Simulation summary

HIr8Si8U4 (Fmm2, No. 42), NSP calculation
functional: r²SCAN
formation energy: -0.77 eV per atom

Tl2ICl (P4/mmm)
functional: r2SCAN+rVV10
formation energy: -0.95 eV per atom

lead bromide (P-3m1, No. 164)
functional: r2SCAN+rVV10
formation energy: -1.02 eV per atom
experimental value: PbBr2 (Pnma): formation enthalpy -278.7 kJ/mol (standard enthalpy quoted from a thermochemical table)

Bi2ILuO4 (P4/mmm, No. 123)
functional: r²SCAN
formation energy: -2.06 eV per atom

Ni10Pd2Sn3Te2 (I4mm, No. 107)
functional: r²SCAN
formation energy: -0.16 eV per atom

Br2Cl4K2Zr (P4/mnc, No. 128)
functional: r2SCAN+rVV10
formation energy: -2.15 eV per atom

1T-PtSe2 (P-3m1)
functional: r2SCAN+D4
formation energy: -0.45 eV per atom

PbRh6Si4 (P-6m2, No. 187)
functional: PBE
formation energy: -0.67 eV per atom

LuPt2Si2 (C2/m)
functional: r²SCAN
formation energy: -1.05 eV per atom

AlBr6Na3 (R-3, No. 148)
functional: r2SCAN+rVV10
formation energy: -1.54 eV per atom

Rh3Ti (Pm-3m, No. 221)
functional: r²SCAN
formation energy: -0.67 eV per atom

CoSnZr (P-62m, No. 189)
functional: r²SCAN
formation energy: -0.44 eV per atom

Ag2O6SbTa (R-3, No. 148)
functional: r2SCAN+rVV10
formation energy: -1.72 eV per atom

tetragonal niobium oxyphosphate
functional: r2SCAN+rVV10
formation energy: -2.73 eV per atom

ClLuTe (C2/m, No. 12)
functional: vdW-DF-cx
formation energy: -1.71 eV per atom

MgMoO4·H2O (C2/c, No. 15)
functional: r²SCAN
formation energy: -2.01 eV per atom

Mg3Si2O5(OH)4 (P31m)
functional: r²SCAN
formation energy: -2.43 eV per atom
experimental value: Mg3Si2O5(OH)4 (serpentine): formation enthalpy -1018.8 kcal/mol, or -2.4544 eV/atom (single crystal, 298 K)

thortveitite-type zinc pyrophosphate
functional: r²SCAN
formation energy: -2.18 eV per atom
experimental value: Zn2P2O7 (C2/c): formation enthalpy -600 kcal/mol (single crystal, 298.15 K)

BClO3Si (P2_1, No. 4)
functional: r2SCAN+rVV10
formation energy: -2.49 eV per atom

KGe2N3 (Cmc21)
functional: r²SCAN
formation energy: -0.27 eV per atom

KTcO4 (Pnma)
functional: r²SCAN
formation energy: -1.84 eV per atom
experimental value: KTcO4 (I41/a): formation enthalpy -1022 kJ/mol (assessed cycle from measured solution and combustion enthalpies)

LaCuO2 (P63/mmc)
functional: r²SCAN
formation energy: -2.50 eV per atom

Al2Ga3Ni5 (R-3m, No. 166)
functional: r²SCAN
formation energy: -0.49 eV per atom

La2RhCuPb (Pmc21)
functional: r²SCAN
formation energy: -0.62 eV per atom